Computed values

formula & space group & functional & result & experiment \\
\hline
calcium disulphide (CaS$_2$) & I4/mcm & r2SCAN+D3 & V/N 20.5 Å3/atom & - \\
NaCa4Ta3S12 & P21/c & DFT-r2SCAN & total magnetic moment per atom 0.00 Bohr magnetons per atom & - \\
tin tungsten oxide (SnW$_3$O$_9$) & P6/mmm & DFT-r2SCAN & mass density 7.52 g/cm³; energy relative to the most stable decomposition products 49 meV atom⁻¹; cohesion energy 6.16 eV per atom; density of states at the Fermi level 0.18 per eV per atom & - \\
AlSiS$_3$ & C2/m & DFT-HSE06 & calculated energy band gap 3.28 eV & - \\
Li2CdSiO4 & I-42m & DD-r2SCANH with spin-orbit coupling & calculated energy band gap 6.09 eV & - \\
Hf$_2$SnGeTe$_6$ & Cm & r2SCAN+rVV10 & energy relative to the most stable decomposition products 25 meV atom⁻¹ & - \\
yttrium magnesium cadmium telluride (Y$_2$Mg$_4$Cd$_2$Te) & I4/mmm & r2SCAN, for the best-conducting or the mean polarisation & lowest plasmon energy for the most conductive or the average polarisation 12.75 eV & - \\
sodium trichlorostannate (NaSnCl$_3$) & R3c & DFT-r2SCAN & V/N 30.2 Å3/atom & - \\
Ba$_4$O$_3$Cl$_2$ & P$\bar{6}$2m & DFT-HSE06 & calculated energy band gap 2.64 eV & - \\
AgAlSiTe4 & I-4 & r2SCAN+rVV10 & mass density 5.26 g/cm³; energy relative to the most stable decomposition products -7 meV atom⁻¹; cohesion energy 3.38 eV per atom & - \\
defect chalcopyrite cadmium gallium telluride & I$\bar{4}$ & r2SCAN+rVV10 & total magnetic moment per atom 0.00 Bohr magnetons per atom & - \\
indium tantalum selenide (In$_2$TaSe$_2$) & R3m & rev-vdW-DF2 & heat of formation -0.52 eV per atom & - \\
LiCd$_2$Br$_2$Cl$_3$ & P3m1 & r2SCAN+D4 & total magnetic moment per atom 0.00 Bohr magnetons per atom & - \\
barium aluminum silicate (BaAl$_2$Si$_2$O$_8$) & R$\bar{3}$ & DFT-HSE06 & calculated energy band gap 6.98 eV & - \\
Cu$_2$Th$_3$P$_2$O$_4$ & R$\bar{3}$m & DFT-r2SCAN & heat of formation -2.65 eV per atom & - \\
beta-antimony(III) bromide & - & r2SCAN+D3 & heat of formation -0.67 eV per atom & SbBr3 (phase not stated): formation enthalpy -59.9 kcal/mol (298 K) \\
YRh$_2$Zn$_3$ intermetallic & P6/mmm & DFT-r2SCAN & mass density 8.23 g/cm³; energy relative to the most stable decomposition products -2 meV atom⁻¹; cohesion energy 3.83 eV per atom; density of states at the Fermi level 0.49 per eV per atom & - \\
potassium bismuth scandium telluride (K$_2$BiScTe$_4$) & P2/m & DFT-r2SCAN & static dielectric constant κ 19.7 & - \\
rhombohedral indium zinc sulfide & R3m & DFT-r2SCAN & total magnetic moment per atom 0.00 Bohr magnetons per atom & - \\
praseodymium rhenium carbide (PrRe$_2$C$_2$) & Fddd & DFT-r2SCAN & mass density 12.29 g/cm³; energy relative to the most stable decomposition products 203 meV atom⁻¹; density of states at the Fermi level 0.43 per eV per atom & - \\
potassium bismuth oxide (KBiO$_2$) & C2/c & DFT-r2SCAN & ε$_{inf}$ 3.95; lowest optical phonon frequency ω$_{opt}$(Γ) 66 cm^-1; highest zone-centre vibrational frequency including the LO shift 590 cm^-1 & - \\
delta-gallium monoselenide & - & r2SCAN+D4 & V/N 24.7 Å3/atom & volume 24.41 Å³/atom (diffraction) \\
rubidium sodium telluride (RbNaTe) & P$\bar{6}$2m & G₀W₀@r2SCAN (with r2SCAN's spin-orbit coupling added) & calculated lowest direct G₀W₀ quasiparticle gap including SOC 3.19 eV; calculated minimum direct gap minus fundamental gap from G0W0 with spin-orbit coupling 0.00 eV & - \\
CaLaO(BO$_3$) & P$\bar{6}$2m & DFT-r2SCAN & mass density 4.43 g/cm³; energy relative to the most stable decomposition products 74 meV atom⁻¹; cohesion energy 6.62 eV per atom & - \\